Simulation summary

With r2SCAN, we obtain for Ni16La7 (Fmm2, No. 42) an a of 10.28 Å, a cell length b of 10.29 Å and a lattice constant c of 14.37 Å. With r2SCAN, we obtain for a SnInCu6(11-20) slab (P-6m2, No. 187) (t_film = 5.4 Å) a DOS near EF (about ±0.2 eV) of 0.331 states/eV per atom. Calculations on a neutral Si-on-Sn antisite (next to 3 C and 1 Si) in Sn2Si9C (P3m1) (36-atom cell, from the pure elements) with WC (remark: doubtful: it includes the strain energy of another functional's geometry) yield a defect formation enthalpy ΔHf of -0.19 eV. With vdW-DF-C09, we obtain for Cu substituting for Sn in La2Sn2O7 (Fd-3m) (1 in 8) (remark: doubtful: it includes the strain energy of another functional's geometry) a substitution energy of 5.64 eV. Calculations on Ag substituting for Au (8-fold site) in MgAu6 (P4/mmm) (1 in 24) with r2SCAN yield an a of 4.006 Å, a lattice constant c of 8.184 Å, a mean dopant-site bond length (CN = 8) of 2.822 Å and a change in cell volume per atom of 0.011 %. With r2SCAN+rVV10, we obtain for NiPS (Pca21) a DOS near EF (about ±0.4 eV) of 0.566 states/eV per atom. With HSE06+D3(BJ), we obtain for a 2D sheet of TaZr4S10 (C2/m, No. 12) (2-layer) a DOS near EF (about ±0.2 eV) of 0.200 states/eV per atom. With PET-MAD-S 1.6+D3(BJ) (machine-learned potential), we obtain for Sb2Se2Te (C2/m, No. 12) an average volume per atom of 28.8 Å3/atom. Experiment gives Sb2Se2Te (R3m) a volume of 28.79 Å³/atom (diffraction). Calculations on the neutral hydrogen interstitial (H(i)) in Sn8Cu5Au3 (P-3m1, No. 164) (relative to the pure elements, supercell of 48 atoms) with HSE06 (remark: doubtful: it includes the strain energy of another functional's geometry) yield a defect formation enthalpy ΔHf of 1.01 eV. With optPBE-vdW, we obtain for Sn2Rh2Sr (P4/nmm, No. 129) (remark: doubtful: it includes the strain energy of another functional's geometry) a formation energy from the elements of -0.62 eV atom⁻¹. With MACE-MPA-0+D3(BJ) (machine-learned potential), we obtain for the (100) surface of Sr2CuGaO3S (P4/nmm) (3.8 Å film) an E_surf of 1.04 J/m^2. With r2SCAN, we obtain for a neutral B-on-Ga antisite (site 1 of 4) in Ga4BAs3Sb2 (R3m) (40-atom cell) a calculated energy gap between occupied and unoccupied states of 0.000 eV.